First-principles data

Compound, Space group, System, Functional, Remark, Result, experiment
Mg2HgZn2Te5, Cm, "neutral Mg-on-Te antisite (site 1 of 5), 30-atom cell", HSE06@PBE, -, computed largest gap near E_F 0.700 eV; computed HOMO-LUMO gap 0.700 eV, -
Li2PNO2, "Cmc2_1, orthorhombic", "C(N), 25% C doping", HSE06@PBE, -, computed largest gap near E_F 4.036 eV; computed HOMO-LUMO gap 2.614 eV; net magnetic moment of the simulation cell (spin only) 1 Bohr magnetons; highest spin moment of any atom 0.230 Bohr magnetons, -
ordered Hf0.25Zr0.5Ti0.25O2, "Fmm2, orthorhombic", "Cl(O) (4-fold site), 1-in-16 replacement", r²SCAN, -, computed largest gap near E_F 3.275 eV; computed HOMO-LUMO gap 0.264 eV, -
LiH, "Fm-3m, cubic", "Vac(H) (q = 0), cell size N_atoms = 54", r²SCAN, -, computed largest gap near E_F 1.998 eV; computed HOMO-LUMO gap 1.110 eV, -
ordered LiTa0.5Nb0.5O3, "R3, rhombohedral", "Vac(Li) (q = 0) (site 1 of 2), cell size N_atoms = 40", GGA-PBEsol, -, computed largest gap near E_F 4.080 eV; computed HOMO-LUMO gap 0.000 eV, -
TiSiO4, "Cmmm, orthorhombic", "Al(Si), 12.5% Al doping", GGA-PBEsol, -, computed largest gap near E_F 1.108 eV; computed HOMO-LUMO gap 0.000 eV, -
ScIn3Al2N6, P3m1, "neutral In vacancy (site 2 of 3), 36-atom cell", GGA-PBEsol, -, computed largest gap near E_F 0.300 eV; computed HOMO-LUMO gap 0.041 eV, -
Bi2Te3, -, ultrathin sheet, HSE, -, computed largest gap near E_F 1.440 eV; computed HOMO-LUMO gap 1.440 eV, -
ordered Mg0.4Cd0.2Zn0.4O, "Cm, monoclinic", -, HSE06@PBE, -, computed largest gap near E_F 2.172 eV; computed HOMO-LUMO gap 2.172 eV, -
ordered GaSe0.625S0.375, "P3m1, trigonal", -, PBE+D3(BJ), -, computed largest gap near E_F 0.850 eV; computed HOMO-LUMO gap 0.850 eV, -
ordered BaHf0.5Zr0.5O3, "Fm-3m, cubic", "Zr(Hf) (q = 0), cell size N_atoms = 40", HSE06@PBE, -, computed largest gap near E_F 5.173 eV; computed HOMO-LUMO gap 5.173 eV, -
MgPbI4, P-3m1, -, PBE+D3(BJ), -, computed largest gap near E_F 2.409 eV; computed HOMO-LUMO gap 2.409 eV, -
ordered Al0.5In1.5S3, "R3, rhombohedral", "Pb(Al), 1-in-4 replacement", PBE+D3(BJ), "doubtful: the moment doesn't fit the electron count, so bands are partly filled on this k-mesh", computed largest gap near E_F 0.480 eV; computed HOMO-LUMO gap 0.000 eV, -
PbCdI4, "P3m1, trigonal", "In(Cd), 1-in-4 replacement", HSE, -, computed largest gap near E_F 0.914 eV; computed HOMO-LUMO gap 0.000 eV, -
ordered Ge1.5Si1.5N4, "Pm, monoclinic", -, LDA, -, computed largest gap near E_F 3.867 eV; computed HOMO-LUMO gap 3.867 eV, -
ordered GaSe0.5S0.5, -, "Vac(Ga) (q = 0) (next to 1 Ga and 3 S) in a sheet, cell size N_atoms = 36", GGA-PBEsol, -, computed largest gap near E_F 1.305 eV; computed HOMO-LUMO gap 0.000 eV, -
MgZnO2, R-3m, "Ag substituting for Zn, 1 in 7", HSE06+D3(BJ), -, computed largest gap near E_F 2.568 eV; computed HOMO-LUMO gap 0.000 eV; net magnetic moment of the simulation cell (spin only) 1 Bohr magnetons; highest spin moment of any atom 0.408 Bohr magnetons, "Mg0.5Zn0.5O (alloy): band gap 4.5 eV (film, metastable solid solution)"
GaN, -, "Vac(Ga) (q = 0), cell size N_atoms = 36", HSE06@PBE, -, computed largest gap near E_F 1.081 eV; computed HOMO-LUMO gap 0.426 eV; highest spin moment of any atom 0.236 Bohr magnetons, "undoped GaN (wurtzite, P63mc): band gap 3.5 eV"
InGaZnO4, "R3m, rhombohedral", "Ga(Zn) (q = 0), cell size N_atoms = 28", GGA-PBE, -, computed largest gap near E_F 1.488 eV; computed HOMO-LUMO gap 0.000 eV, undoped InGaZnO4 (R-3m): band gap 3.5 eV (single crystal)
AlPb2TaO6, "Pmm2, orthorhombic", "F(O) (site 4 of 5), 8.33% F doping", HSE, -, computed largest gap near E_F 2.251 eV; computed HOMO-LUMO gap 0.000 eV, -
Cd5ZnSe6, R3, "neutral Se vacancy (site 1 of 4), 24-atom cell", AM05, doubtful, computed largest gap near E_F 1.081 eV, -
BaZrO3, I4/mcm, "N substituting for O (6-fold site), 16.7% N", GGA-PBEsol, -, computed largest gap near E_F 1.810 eV; computed HOMO-LUMO gap 0.000 eV, "undoped BaZrO3 (cubic perovskite, Pm-3m): band gap 5.3 eV"
In2GaAlO6, Cm, -, PBEsol+D3(BJ), -, computed largest gap near E_F 1.800 eV; computed HOMO-LUMO gap 1.800 eV, -
GeSi5C6, "P3m1, trigonal", -, GGA-PBEsol, -, computed largest gap near E_F 1.592 eV; computed HOMO-LUMO gap 1.592 eV, -